First-principles data

| Formula | Symmetry | Case | Theory | Remark | Result | measured |
|---|---|---|---|---|---|---|
| orthorhombic PtSi | Pnma | - | PBE | - | formation energy from the elements -0.7 eV/atom | formation enthalpy = -120 kJ/mol, or -0.62 eV/atom (298.15 K) |
| CdI2-type magnesium iodide | - | - | PBE+D3(BJ) | without LO-TO splitting | highest Γ-point phonon frequency 267 1/cm | - |
| ordered HgS0.5Te0.5 | P3m1, trigonal | ε_biax = -0.5% in the (0001) plane | WC | - | volume 30 Å³/atom | - |
| BaIn2Te4 | - | 2D sheet | PBEsol | - | m_e* 0.31 m_0 | - |
| AlB7N8 | P-6m2, hexagonal | - | LDA | - | theoretical direct band gap 2.625 eV | - |
| Na2Zn2O3 | P21/c | -3.6% biaxial strain in the (100) plane | r2SCAN | - | cell length a 5.832 Å; cell length b 5.664 Å; lattice constant c 5.711 Å; theoretical density 4.363 g/cm^3; mean NN distance 2.018 Å; d_min(Zn–first shell) 1.923 Å | - |
| Ca2PI | R-3m, rhombohedral | under uniaxial strain of +2.4% in the [11-20] direction | PBE | - | cell length a 4.319 Å; lattice constant c 22.32 Å; theoretical density 3.243 g/cm^3; mean NN distance 2.987 Å; d_min(Ca–first shell) 2.851 Å; distance from Ca to its farthest first-shell neighbor 2.886 Å | unstrained Ca2PI (R-3m): a = 4.31 Å |
| alpha-gallium fluoride | - | - | HSE06 | - | theoretical direct band gap 7.068 eV | band gap = 9.6 eV (rhombohedral) |
| CsKAgAuCl6 | P42/mmc, tetragonal | - | PBEsol | - | near-Fermi-level density of states (DOS, window half-width ≈ 0.4 eV) 0.206 states/eV per atom | - |
| TiNbSi4 | Amm2 | - | PBE | doubtful: it includes the strain energy of another functional's geometry | formation energy from the elements -0.5 eV/atom | - |
| Ge2SiN4 | Pm, monoclinic | - | PBEsol | doubtful | directionally averaged hole effective mass (harmonic mean) 5.491 m_0 | - |
| alpha-quartz silica | - | ε_biax = +1% in the (11-20) plane | PBE | - | elastic strain energy 0.622 meV per atom; ⟨σ_∥⟩ (tension positive) 1.032 GPa | - |
| SrZn2Sb2 | P-3m1, trigonal | under uniaxial strain of +1.5% in the [11-20] direction | RPBE | - | elastic strain energy 1.267 meV per atom; applied uniaxial stress (σ > 0 for tension) 0.920 GPa | - |
| CuAu-ordered In0.5Ga0.5P | - | ε_biax = -2% in the (001) plane | PET-OMat-S (machine-learned potential) | - | elastic strain energy 6.212 meV per atom; ⟨σ_∥⟩ (tension positive) -2.174 GPa | - |
| ordered Sb2Se0.75Te0.25 | P3m1, trigonal | - | r2SCAN | - | volume 30 Å³/atom | - |
| WHfTe4 | - | 2D sheet, isotropic in-plane strain of +1% | MACE-MPA-0 (machine-learned potential) | - | elastic strain energy 1.546 meV per atom; mean in-plane stress (σ_xx + σ_yy)/2 (negative in compression) 0.628 N/m | - |
| Ba3HfTi2O9 | Amm2, orthorhombic | - | r2SCAN | - | formation energy from the elements -3.6 eV/atom | - |
| ZrTiVN3 | P-3m1, trigonal | P-3m1 ordering, 33% unlike pairs | PBE | - | theoretical density 6.332 g/cm^3; mean NN distance 2.143 Å; cell length a 3.073 Å; lattice constant c 14.89 Å | - |
| Ga4P2AsSb | Amm2 | +3% uniaxial strain along [100] | PBEsol+D3(BJ) | doubtful: the gap is so narrow that the bands may be crossed or inverted | theoretical direct band gap 0.101 eV | - |
| Co4C2AsCl | P-6m2 | - | PBEsol | - | volume 11 Å³/atom | - |
| cadmium bromide (CdBr2) | - | 2D sheet | PBEsol | - | electron affinity χ 3.9 eV | - |
| CdI2-type vanadium ditelluride | - | +3% [0001] uniaxial strain, lateral dimensions fixed | LDA | - | magnetization M 0.2 μB per atom | - |
| NaCl-type tin monosulfide | - | - | PBEsol | - | volume 24 Å³/atom | volume = 24.39 Å³/atom (diffraction) |
| ordered InGa0.5Al0.5O3 | Cm, monoclinic | - | MACE-MPA-0 (machine-learned potential) | - | compression modulus 101 GPa | - |